Computed values

[r2SCAN] SrLiP in P-6m2, #187, Bi at the Sr position (BiSr), sublattice concentration 1/8: calculated largest eigenvalue gap in the neighborhood of the Fermi level = 0.429 eV, calculated ε(lowest unoccupied) − ε(highest occupied) = 0.000 eV
[LDA] IrUSi3 in I4mm, #107: average volume per atom = 16 Å^3/atom
[r2SCAN] CoCr2(110) in I4/mmm, #139, 8.5 Å thick layer: DOS near EF (about ±0.2 eV) = 1.046 states/eV per atom
[r2SCAN] AlCu5P in P4/mmm, #123, neutral interstitial H (H_i), 28-atom supercell: maximum host-atom displacement Δr_max = 0.093 Å
[PBEsol] W4LuY3N12 in C2, #5: formation enthalpy = -1.1 eV per atom
[PET-MAD-S 1.6 (machine-learned potential)] AlInS2 in I4/mcm, #140: average volume per atom = 23 Å^3/atom
[MACE-MPA-0 (machine-learned potential)] Sn2GeSi2 in C2/m, (110) surface, 8.2 Å film, hydrogen-capped: surface energy referenced to the bulk and molecular H2 = 0.220 J m-2
[HSE06] γ-TeO2 in P212121: average volume per atom = 16 Å^3/atom [lab value: volume = 15.23 Å³/atom (diffraction)]
[SevenNet-l3i5 (machine-learned potential)] IrCa4O6 in R-3c, #167, Mg at the Ca position (MgCa) (6-fold site), sublattice concentration 1/16: substitution energy E_sub = 0.7 eV
[rev-vdW-DF2] PbLa2I2 in C2/m, #12: average volume per atom = 40 Å^3/atom
[HSE06] HgCd4S4Te(010) in Imm2, #44, 8.5 Å thick layer: calculated minimum direct band gap = 1.604 eV
[HSE06] AlInO2 in R-3m, #166, neutral O self-interstitial (O_i), 28-atom supercell: calculated largest eigenvalue gap in the neighborhood of the Fermi level = 1.463 eV, calculated ε(lowest unoccupied) − ε(highest occupied) = 1.463 eV
[HSE06+D3(BJ)] CdI2-type SiS2, Fe at the Si position (FeSi), sublattice concentration 1/9: calculated ε(lowest unoccupied) − ε(highest occupied) = 1.425 eV, net μ_spin per cell = 2 Bohr magnetons, maximum local spin moment = 2.391 Bohr magnetons
[PET-OMat-S (machine-learned potential)] Ga4Al3P4As3 in R3m, neutral Al vacancy (site 1 of 3), 42-atom cell, from the pure elements: defect formation enthalpy ΔHf = 4.7 eV
[PBEsol] InTi2S in R-3m, #166: bulk modulus B0 = 108 GPa
[TM] InCaSrN in Cmcm, #63, Pb at the Ca position (PbCa), sublattice concentration 1/8: DOS near EF (about ±0.4 eV) = 0.331 states/eV per atom
[PET-OMAD-S (machine-learned potential)] Sr3SnTe4 in Pmm2: average volume per atom = 35 Å^3/atom
[r2SCAN] Ag3Ti3S8 in R-3m, #166, Nb at the Ti position (NbTi), sublattice concentration 1/6: DOS near EF (about ±0.4 eV) = 0.326 states/eV per atom
[r2SCAN+rVV10] PtS2 in Pbca, #61, 2D sheet, 2-layer: ionization potential = 5.6 eV
[r2SCAN] zinc blende MgSe in F-43m, #216, Sb at the Se position (SbSe), sublattice concentration 1/27: calculated largest eigenvalue gap in the neighborhood of the Fermi level = 2.119 eV, calculated ε(lowest unoccupied) − ε(highest occupied) = 0.000 eV [lab value: undoped MgSe (zinc blende, F-43m): band gap = 4.05 eV (300 K)]
[r2SCAN+rVV10] SnBr2 in Pnma, neutral Br interstitial, 24-atom cell, Sn-rich: defect formation enthalpy ΔHf = 2.7 eV
[rVV10] Hf3TiSe4Te4 in P3m1, neutral Te vacancy (site 1 of 4), 36-atom cell: DOS near EF (about ±0.4 eV) = 0.421 states/eV per atom
[rVV10] AgI in P63mc, #186, neutral I monovacancy (VI) (site 1 of 2), I-rich limit, 32-atom supercell: defect formation enthalpy ΔHf = 2.8 eV
[r2SCAN] CuHf3(110) in P4/mmm, #123, 8.8 Å thick layer: average distance from each atom to its closest neighbor = 2.760 Å, film thickness t from the outermost nuclear positions = 6.561 Å, minimum atomic pair distance r_min = 2.661 Å
[PET-OMat-S (machine-learned potential)] Ni2PtCo2 in I4/mmm, #139 (remark: without LO-TO splitting): maximum zone-center phonon frequency (no LO-TO splitting) = 250 cm⁻¹
[r2SCAN+SOC] Ti2Si3 in Fmmm, #69, Zr at the Ti position (ZrTi) (11-fold site), sublattice concentration 1/12: DOS near EF (about ±0.4 eV) = 0.320 states/eV per atom
[PBEsol] AuAsTe4 in C2/m, #12, neutral Au self-interstitial (Au_i), 36-atom supercell, elemental reference states: defect formation enthalpy ΔHf = 1.4 eV
[PBEsol] Sn2Nb(001) in I4/mmm, #139, 9.3 Å thick layer: calculated energy band gap = 0.0 eV [lab value: bulk Sn2Nb (Fddd): band gap = 0 eV (a metal, no gap)]
[optPBE-vdW] Pd5Sr2P2 in P4/mmm, #123, La at the Sr position (LaSr) (16-fold site), sublattice concentration 1/8: DOS near EF (about ±0.4 eV) = 0.361 states/eV per atom
[HSE06] Ir2CoZn in P4mm, (110) surface, 3.8 Å film: total magnetic moment per atom = 1.0 μ_B/atom
[PBEsol] NdTe, (001) film, about 10 Å thick: spin polarization around the Fermi energy = 90.89 %, maximum local spin moment = 3.511 Bohr magnetons
[rMGGAC] Bi3Au2(0001) in P63/mmc, #194, 13.3 Å thick layer: electron work function = 4.2 eV